DFT results

[PET-OMat-S+D3(BJ) (machine-learned potential)] C2H2N4O12 (#14): volume = 12.0 A^3/atom; vs experiment: volume 11.43 Å³/atom (173 K, diffraction)
[GGA-PBEsol] Sn7SSe5Te (#160): volume = 26.5 A^3/atom
[r²SCAN] rutile-type IrO2: volume = 10.8 A^3/atom; vs experiment: volume 10.68 Å³/atom (diffraction)
[r²SCAN] BaSrHfS4 (#65): volume = 26.7 A^3/atom
[SCAN+rVV10] SnPo (#216): volume = 45.5 A^3/atom
[GGA-PBEsol] Ru3PtPdNi7 (#47): volume = 11.9 A^3/atom
[optB88-vdW] TaPt6Ga (P4/mmm): volume = 15.8 A^3/atom
[HSE] V4ZnAlC2 (P-6m2): volume = 11.7 A^3/atom